Calculated properties

With MS2, we obtain for CaScNi2As2 (P-3m1) (on the lattice of CaYNi2As2) an electronic DOS in a window of about ±0.2 eV centered on the Fermi energy of 0.512 states/eV per atom.
Calculations on rhombohedral ordered Ba0.5Ca0.5F (No. 166) with r²SCAN yield a V/N of 26 A^3/atom.
Calculations on hexagonal Sc3AuZn3Si2 (No. 189) with r²SCAN yield a mass per unit volume of 6.362 g/cc, a mean nearest-neighbour distance of 2.616 Å, a cell length a of 6.535 Å, a unit-cell parameter c of 4.122 Å and an average distance from the Au site to its 9 nearest neighbors of 2.690 Å.
Calculations on tetragonal TiPd (No. 123) with mBEEF yield a V/N of 15 A^3/atom. Experiment gives TiPd (Pm-3m) a volume of 16.08 Å³/atom (diffraction).
Calculations on tetragonal LuIrSi3 (No. 107) with HSE12s yield a V/N of 17 A^3/atom.
With HSE06, we obtain for tetragonal KGaO2 (potassium metagallate) (No. 122) a computed smallest direct gap of 4.846 eV.
Calculations on tetragonal La4SnP (No. 123) with PBEsol yield a softest optical mode frequency at q = 0 (negative if unstable) of 63.60 cm⁻¹, a basal-plane ρ_e-ph at 300 K of 54.14 μΩ-cm, a c-axis electron-phonon resistivity at 300 K of 70.07 μΩ-cm, an electron-phonon coupling strength λ of 0.417 and an electronic mean free path ℓ at 300 K of 4.044 nm.
With r²SCAN+rVV10, we obtain for rhombohedral In2S3 (diindium trisulfide) (No. 167) a structural energy difference relative to the C2/m form of -15.93 meV atom⁻¹.